Calculated properties

When Sc2GeSiO7 (space group Cm) is calculated with HSEsol, the calculated VBM–CBM gap is 6.40 eV.
We ran PBE0@PBE on ordered Cd0.25Zn0.75S0.25Se0.75 (space group R3m) (-2% uniaxial strain parallel to [1-100]) and found that its calculated VBM–CBM gap is 2.76 eV.
When strontium zirconium tin oxide (Sr2ZrSnO6) (space group Fm-3m) is calculated with HSEsol, the calculated VBM–CBM gap is 5.81 eV.
We ran HSE06@PBE on a sheet of gallium telluride (GaTe) (under an in-plane biaxial strain of +1%) and found that its calculated VBM–CBM gap is 2.05 eV.
When ordered Mg0.5Cd0.5Se (space group R3m) is calculated with PBE, the calculated VBM–CBM gap is 1.27 eV.
When rubidium bismuth oxide (RbBiO2) (space group C2/c) is calculated with HSE06@PBE, the calculated VBM–CBM gap is 3.19 eV.
We ran HSE06@PBE on GeSiO4 (space group Imm2) (at 7.5 GPa) and found that its calculated VBM–CBM gap is 6.20 eV.
When ordered ZnS0.2Se0.8 (space group R3m) is calculated with PBE, the calculated VBM–CBM gap is 1.41 eV. In the lab, ZnS0.2Se0.8 (P63mc) shows a band gap of 2.84 eV (nanostructure, UV-vis absorption edge).
We ran HSEsol on ordered Ba0.5Ca0.5TiO3 (space group P4mm) and found that its calculated VBM–CBM gap is 3.17 eV.
When vanadium oxide (VO2) (space group Pmc21) (ε_biax = +1.5% in the (001) plane) is calculated with PBE (remark: not the ground state), the calculated VBM–CBM gap is 0.00 eV. As measured, unstrained VO2 (monoclinic M1, P21/c) has a band gap of 0.7 eV (approximate, insulating phase below 68 C).
When rocksalt CaO (space group Fm-3m) (pressure: 12 GPa) is calculated with HSE06@PBE, the calculated VBM–CBM gap is 5.60 eV. When CaO (rocksalt, Fm-3m) at ambient pressure is measured, the band gap is 6.9 eV.
When ordered Zr0.5Ti0.5SSe (space group P3m1) is calculated with LAK, the calculated VBM–CBM gap is 0.29 eV.
When ordered GaSe0.25S0.75 (space group P-3m1) (P-3m1 site ordering, fraction of unlike pairs = 0%) is calculated with rev-vdW-DF2, the calculated VBM–CBM gap is 1.17 eV.
We ran mBJ on BTaC2 (space group P63mc) (same cell size and shape as BVC2) and found that its calculated VBM–CBM gap is 0.00 eV.
We ran rev-vdW-DF2 on tin cadmium oxide (SnCdO2) (space group P4mm) and found that its calculated VBM–CBM gap is 0.92 eV.
When wurtzite AlP (space group P63mc) is calculated with GLLB-SC, the calculated VBM–CBM gap is 3.33 eV. In experiments on AlP (F-43m), the band gap is 2.45 eV (300 K).
When tetragonal ZrO2 is calculated with GW (G0W0 from PBE), the calculated VBM–CBM gap is 5.51 eV. When it is measured, the band gap is 5.8 eV (tetragonal).
When a sheet of NbW3Se8 (on the lattice of NbW3S8) is calculated with PBE, the calculated VBM–CBM gap is 0.00 eV.
We ran HSE06 on ordered HfSiSe0.5S0.5 (space group P4mm) (+1.5% uniaxial strain parallel to [001]) and found that its calculated VBM–CBM gap is 0.00 eV.
We ran PBEsol on intermetallic TiCo2Ta (space group P4/mmm) (under +1.2% shear between [001] and [110]) and found that its calculated VBM–CBM gap is 0.00 eV.
When ordered Ba0.5Sr0.5TiO3 (space group Amm2) (under +3.6% shear between [010] and [001]) is calculated with PBEsol, the calculated VBM–CBM gap is 1.92 eV. Experimentally, Ba0.5Sr0.5TiO3 (alloy, Pm-3m) has an optical gap of 3.05 eV (film, spin-coated at 5500 rpm on Si, annealed at 850 C, Tauc plot from reflectance).
When K4ZnP2 (space group R-3m) is calculated with r2SCAN, the calculated VBM–CBM gap is 1.40 eV.
We ran GFN1-xTB (tight binding) on Nb2Mo2S5Se3 (space group P3m1) (+1.6% biaxial strain in the (0001) plane) and found that its calculated VBM–CBM gap is 0.00 eV.
We ran PBEsol on TiMoCSn (space group Pmm2) and found that its calculated VBM–CBM gap is 0.00 eV.